First-principles data

## Zr2N2Se (#194), 8 GPa
TASK results
calculated E_gap: 0.99 eV

## ordered Cd0.2Zn0.8S (#160), +1.8% shear deformation between [0001] and [11-20]
RS-DDH results
calculated E_gap: 2.93 eV
experimental value: Cd0.2Zn0.8S (alloy, F-43m): band gap 3.25 eV (film, 190 nm, optical absorption)

## Ba2SrTl2AsP3 (#8)
HSE results
remark: doubtful
calculated E_gap: 0.37 eV

## tetragonal SrHfO3 (I4/mcm), -0.75% biaxial strain in the (110) plane
mTASK results
calculated E_gap: 5.73 eV
experimental value: unstrained SrHfO3 (cubic perovskite, Pm-3m): band gap 6.1 eV

## alpha-SnS
HSE results
calculated E_gap: 1.36 eV
experimental value: band gap 1.05 eV (alpha-SnS, orthorhombic Pnma)

## MgIn2SnO6 (#146), uniaxial strain ε = +0.5% along [1-100]
AM05 results
calculated E_gap: 1.78 eV

## CdHgZn4Se2Te4 (C2)
TASK results
calculated E_gap: 1.60 eV

## BeCdSn2Bi4 (I-4)
DFT-LDA results
calculated E_gap: 0.00 eV

## Li2Mg2SbAs (#99)
SCAN results
calculated E_gap: 1.05 eV

## MgZn2O3 (I-4m2), +1% biaxial strain in the (001) plane
PBEsol+U results
calculated E_gap: 1.93 eV
experimental value: MgZn2O3 (alloy, P63mc): band gap 3.99 eV (film, optical transmission)

## CaZn2 (#227)
HSE12s results
calculated E_gap: 0.00 eV

## ScVO4 (#13), -2.4% strain along [010], no Poisson relaxation
MN15-L results
calculated E_gap: 2.69 eV
experimental value: unstrained ScVO4 (I41/amd): optical gap 3.49 eV (77 K, lowest band of the luminescence excitation spectrum)